We ran DFT (r2SCAN) on Ca3TaN3 (space group Cmcm) (remark: without LO-TO splitting) and found that its top optical phonon is 803 cm⁻¹.
When calcium disulfate (space group P$\bar{1}$) is calculated with DFT (r2SCAN) (remark: without LO-TO splitting), the top optical phonon is 1352 cm⁻¹.
When silver(I) phosphate (space group I$\bar{4}$2m) is calculated with DFT (r2SCAN) (remark: has imaginary modes; without LO-TO splitting), the top optical phonon is 973 cm⁻¹.
We ran DFT (r2SCAN) on barringerite (diiron phosphide) (remark: without LO-TO splitting) and found that its top optical phonon is 455 cm⁻¹.
When SrVO(PO4) (space group C2/c) is calculated with r2SCAN+U (remark: without LO-TO splitting), the top optical phonon is 1070 cm⁻¹.
When Sr2SeO5 (space group I4mm) is calculated with DFT (r2SCAN) (remark: without LO-TO splitting), the top optical phonon is 857 cm⁻¹.
When β-berlinite (aluminum orthophosphate) is calculated with DFT (r2SCAN) (remark: has imaginary modes; without LO-TO splitting), the top optical phonon is 1264 cm⁻¹.
When In$_{6}$PtGe$_{2}$O$_{9}$ (space group Fm$\bar{3}$m) is calculated with DFT (r2SCAN) (remark: without LO-TO splitting), the top optical phonon is 772 cm⁻¹.
We ran DFT (r2SCAN) on ZnCa$_{2}$As$_{2}$ (space group Cmc2$_{1}$) (remark: without LO-TO splitting) and found that its top optical phonon is 260 cm⁻¹.
We ran DFT (r2SCAN) on Ba$_{2}$C$_{4}$O$_{4}$N$_{4}$ (space group P$\bar{1}$) (remark: without LO-TO splitting) and found that its top optical phonon is 2242 cm⁻¹.
We ran r2SCAN+rVV10 on HoKS$_{2}$ (space group R$\bar{3}$m) (remark: without LO-TO splitting) and found that its top optical phonon is 283 cm⁻¹.
When Cu$_{2}$CaF$_{11}$ (space group I4/mcm) is calculated with DFT (r2SCAN) (remark: has imaginary modes; without LO-TO splitting), the top optical phonon is 677 cm⁻¹.
We ran DFT (r2SCAN) on FeB-type YPt (space group Pnma) (remark: without LO-TO splitting) and found that its top optical phonon is 183 cm⁻¹.
We ran r2SCAN+rVV10 on LaRbSe$_{4}$ (space group P4/nbm) (remark: without LO-TO splitting) and found that its top optical phonon is 267 cm⁻¹.
We ran DFT (r2SCAN) on ZnAg$_{2}$CaF$_{8}$ (space group P$\bar{1}$) (remark: without LO-TO splitting) and found that its top optical phonon is 486 cm⁻¹.
When MnBa$_{2}$TeSe$_{2}$ (space group Pnma) is calculated with r2SCAN+rVV10 (remark: without LO-TO splitting), the top optical phonon is 239 cm⁻¹.
We ran DFT (r2SCAN) on TaBa$_{2}$O$_{4}$ (space group I4/mmm) (remark: without LO-TO splitting) and found that its top optical phonon is 543 cm⁻¹.
When Sr2ZnSi2O7 (P-421m) is measured, the highest zone-centre phonon is 1007 cm⁻¹ (powder, FT-IR absorption in KBr discs). When melilite-type distrontium zinc disilicate is calculated with DFT (r2SCAN) (remark: without LO-TO splitting), the top optical phonon is 1008 cm⁻¹.
When CuLu$_{3}$O$_{6}$ (space group P$\bar{1}$) is calculated with DFT (r2SCAN) (remark: without LO-TO splitting), the top optical phonon is 649 cm⁻¹.
When CuGeSiP$_{3}$ (space group Cm) is calculated with DFT (r2SCAN) (remark: without LO-TO splitting), the top optical phonon is 503 cm⁻¹.
When Ni2Ga3 (space group P-3m1) is calculated with DFT (r2SCAN) (remark: without LO-TO splitting), the top optical phonon is 275 cm⁻¹.
When CdNa$_{2}$Cl$_{4}$ (space group Pbam) is calculated with DFT (r2SCAN) (remark: without LO-TO splitting), the top optical phonon is 238 cm⁻¹.
We ran r2SCAN+rVV10 on In$_{2}$BaTe$_{2}$S$_{2}$ (space group Cccm) (remark: without LO-TO splitting) and found that its top optical phonon is 321 cm⁻¹.
When In$_{4}$Cu$_{3}$AgTe$_{8}$ (space group P1) is calculated with r2SCAN+rVV10 (remark: without LO-TO splitting), the top optical phonon is 180 cm⁻¹.
When CsCl-type IrSc is calculated with DFT (r2SCAN) (remark: without LO-TO splitting), the top optical phonon is 212 cm⁻¹.
We ran DFT (r2SCAN) on BaSr2MgSi2O8 (space group P-3m1) (remark: without LO-TO splitting) and found that its top optical phonon is 1013 cm⁻¹.
When Pd$_{2}$CaAs$_{2}$ (space group I4/mmm) is calculated with DFT (r2SCAN) (remark: without LO-TO splitting), the top optical phonon is 240 cm⁻¹.
When yttrium tritelluride (space group Cmcm) is calculated with r2SCAN+rVV10 (remark: without LO-TO splitting), the top optical phonon is 161 cm⁻¹.
When ZrBa$_{2}$Se$_{2}$S$_{2}$ (space group I4/mmm) is calculated with r2SCAN+rVV10 (remark: without LO-TO splitting), the top optical phonon is 352 cm⁻¹.
When HfBa$_{6}$O$_{8}$ (space group Fm$\bar{3}$m) is calculated with DFT (r2SCAN) (remark: without LO-TO splitting), the top optical phonon is 555 cm⁻¹.
We ran r2SCAN+rVV10 on InAgGeSe$_{4}$ (space group I$\bar{4}$) (remark: without LO-TO splitting) and found that its top optical phonon is 279 cm⁻¹.
When Sr2Pb2HoCu3O8 (space group No. 123) is calculated with DFT (r2SCAN) (remark: has imaginary modes; without LO-TO splitting), the top optical phonon is 649 cm⁻¹.